DFT results

CsAg3F6 (Cmmm) was studied in DFT (LDA), where its mean density of states in a window of roughly ±0.2 eV centred on E_F equals 0.394 states/eV per atom.
Within SevenNet-0 (machine-learned potential), RbBaAs (P-62m, #189) is found to have a volume of 38.9 Å^3/atom.
MoAs2 (C2/m, #12) (+3.6% isotropic strain within the (001) plane) was studied in DFT-r2SCAN, where its mean density of states in a window of roughly ±0.2 eV centred on E_F equals 0.452 states/eV per atom, its elastic strain energy equals 34.55 meV atom⁻¹ and its mean in-plane stress (negative in compression) equals 8.398 GPa.
Within DFT-r2SCAN, Sr2IrBiO6 (P-1, #2) (remark: not the ground state; doubtful) is found to have a volume of 14.3 Å^3/atom.
Ni3Mo2Al (P4/mmm, #123) was studied in DFT-HSE06, where its mean density of states in a window of roughly ±0.2 eV centred on E_F equals 0.650 states/eV per atom, its shear modulus (VRH average) equals 95.32 GPa, its Hill Young's modulus E_H equals 251.4 GPa, its elastic constant C11 equals 359.5 GPa, its elastic constant C12 equals 160.3 GPa and its elastic constant C13 equals 189.3 GPa.
In3PBi2 (P4/mmm) was studied in MS-PBEl, where its mean density of states in a window of roughly ±0.2 eV centred on E_F equals 0.505 states/eV per atom.
Within DFT-r2SCAN, Lu2NbVO8 (C2) is found to have a calculated bandgap energy of 2.97 eV.
Within mBEEF, Ni4Au5 (I4/mmm, #139) (remark: doubtful: it includes the strain energy of another functional's geometry) is found to have an enthalpy of formation of 0.06 eV/atom.
TiSiSe (P4/nmm) was studied in PET-OMAD-S (machine-learned potential), where its bulk modulus K equals 117 GPa.
Within DFT-r2SCAN, NaCu7O4 (C2/m, #12) is found to have a volume of 13.6 Å^3/atom.
Within DFT (LDA), Pu4SeS3 (Pm-3m) (+0.8% biaxial strain in the (001) plane) is found to have a volume of 21.3 Å^3/atom.
Within r2SCAN+rVV10, Si7C6Ge (R3m, #160) (P = 3 GPa) (remark: doubtful: the average over energy may be far from the value at the Fermi level itself, and can even change the other way) is found to have a mean density of states in a window of roughly ±0.4 eV centred on E_F of 0.108 states/eV per atom.
Within evGW0@PBEsol, Al8N2AsP3Sb2 (C2) (on the lattice of Ga8N2AsP3Sb2) is found to have a calculated lowest direct bandgap of 1.575 eV and a 50th-percentile optical transition energy of 4.966 eV.
Within PET-OMAD-S (machine-learned potential), Li2CaAg2Sb2 (R-3m) is found to have an elastic constant C44 of 15.38 GPa, a VRH Poisson's ratio of 0.279, a polycrystalline longitudinal elastic wave velocity v_l of 3.697 km s⁻¹, a transverse elastic wave velocity in the polycrystal of 2.047 km s⁻¹ and a Debye temperature derived from elastic moduli of 245.9 K.
C10H2Cl2O2S2 (P21/c, #14) (P = 6 GPa) was studied in PET-OMat-S+D3(BJ) (machine-learned potential), where its volume equals 11.1 Å^3/atom. In the lab, C10H2Cl2O2S2 (P21/c) at ambient pressure shows a volume of 14.55 Å³/atom (100 K, diffraction).
Within DFT (LDA), PbMgZn2Te4 (P3m1, #156) is found to have a volume of 31.6 Å^3/atom.